At the r²SCAN+rVV10 level, YAu2 in I4/mmm shows a formation energy from the elements of -0.94 eV/atom. Measurements on it find a formation enthalpy of -253.8 kJ/mol (high-temperature direct synthesis calorimetry). At the MACE-MPA-0 (machine-learned potential) level, MgHg4Se5 in I-4 shows a formation energy from the elements of -0.41 eV/atom. According to hybrid DFT (HSE06), LaY2Ga in Pmm2 has a DOS within ~0.2 eV of EF of 1.089 states/eV per atom and a mean Fermi speed of 2.334 10⁵ m/s. According to MVS, Lu2N in R-3m has a DOS within ~0.2 eV of EF of 0.678 states/eV per atom. At the r²SCAN+SOC level, Sn2InN in R-3m shows a V/N of 20.8 Å3/atom. At the rVV10 level, Sr2IrNi in R3m shows a formation energy from the elements of -0.23 eV/atom. At the r²SCAN+SOC level, Ta3Ir6Cu2Au in Immm shows a DOS within ~0.4 eV of EF of 0.552 states/eV per atom. At the hybrid DFT (HSE06) level, YCo3B2 in P6/mmm (at p = 5 GPa) shows a V/N of 10.3 Å3/atom. As measured, YCo3B2 (P6/mmm) at ambient pressure has a volume of 11.11 Å³/atom (diffraction).